Computed values

B8 barium oxide was studied in PET-OMAD-S (machine-learned potential), where its volume equals 20 Å³/atom.
Within Stillinger-Weber (force field), zinc selenide (ZnSe) (R3m) ((0001) plane strained biaxially by +0.5%) is found to have a volume of 23 Å³/atom. In experiments on unstrained ZnSe (F-43m), the volume is 22.55 Å³/atom (diffraction).
Sn2CrTe2F2 (P-4m2) (under biaxial strain of +4.5% in the (001) plane, other dimensions fixed) was studied in r²SCAN (remark: not the ground state), where its density of states within about 0.4 eV of the Fermi level equals 0.498 states/eV per atom, its largest spin moment on one atom equals 3.886 μB, its energy relative to the unstrained cell equals 30.58 meV/atom and its mean in-plane stress, positive in tension equals 4.194 GPa.
Within PBEsol, Hf4TaC5 (I4/m) is found to have a volume of 12 Å³/atom.
Hf2FeAl (P4/mmm) (magnetic ordering: 120° spiral) was studied in AM05, where its density of states within about 0.4 eV of the Fermi level equals 0.846 states/eV per atom, its largest spin moment on one atom equals 0.780 μB and its energy relative to the parallel start equals 83.46 meV per Fe atom.
vanadium monoxide (VO) (I-4m2) was studied in PBEsol+DMFT, where its largest lasting moment of a d shell in the paramagnet equals 2.233 μB and its largest instantaneous moment of a d shell equals 2.552 μB.
Within PBEsol, SrAuO2 (Cmmm) is found to have a volume of 15 Å³/atom.
IrCo5Al2 (Amm2) was studied in MACE-MPA-0 (machine-learned potential), where its bulk modulus equals 174 GPa.
Within PBEsol, K3CeP2S8 (P2_1/c) is found to have a largest spin moment on one atom of 0.925 μB.
RuNi3Cu3Al (R3m) was studied in PET-OMat-S (machine-learned potential), where its formation energy equals 0.0 eV/atom.
Within rVV10, C4H3N3 (Pc) (at 3 GPa) (remark: without LO-TO splitting) is found to have a highest zone-center phonon of 3210 cm-1.
NiAg7 (I4/mmm) was studied in PBEsol, where its bulk modulus equals 128 GPa.
tetragonal Mo2B (I4/mcm) (+1% biaxial strain in the (001) plane) was studied in rSCAN, where its density of states within about 0.2 eV of the Fermi level equals 0.687 states/eV per atom.
Within r²SCAN, TiBr2Cl (Ama2) is found to have a magnetic moment of 0.0 μB/atom.
Within CAM-B3LYP, LiNbO3-type zinc metatitanate is found to have a calculated smallest direct gap of 7.800 eV. As measured, ZnTiO3 (R-3) has a band gap of 3.1 eV.
Within r²SCAN, Zn3Hg2SeTe4 (R3m) (remark: doubtful: the gap is so narrow that the bands may be inverted) is found to have a hole mass (harmonic mean over directions) of 0.086 m_e.
Within HSE06, Zn7Al3 (C2/m) is found to have a density of states within about 0.2 eV of the Fermi level of 0.271 states/eV per atom.
Co7Pd (P-6m2) was studied in r²SCAN, where its volume equals 11 Å³/atom.
InGa4P3Sb2 (Imm2) was studied in r²SCAN, where its volume equals 25 Å³/atom.
Within PET-OMat-S (machine-learned potential), Cr3Rh4 (I4/mmm) ((001) plane strained biaxially by -3%) is found to have a volume of 13 Å³/atom.
Within PBEsol+D3, SbTeSe3 (P21/m) (at 6 GPa) is found to have a density of states within about 0.2 eV of the Fermi level of 0.170 states/eV per atom.
Within r²SCAN, Y3PdLi2 (P4/mmm) is found to have a formation energy of -0.2 eV/atom.
Within PET-MAD-S 1.6 (machine-learned potential), CaTcF6 (R-3) ((0001) plane strained biaxially by -2%) is found to have a volume of 18 Å³/atom.
Ta8Ni3Pt (I4_122) was studied in HSE06, where its calculated band gap equals 0.0 eV.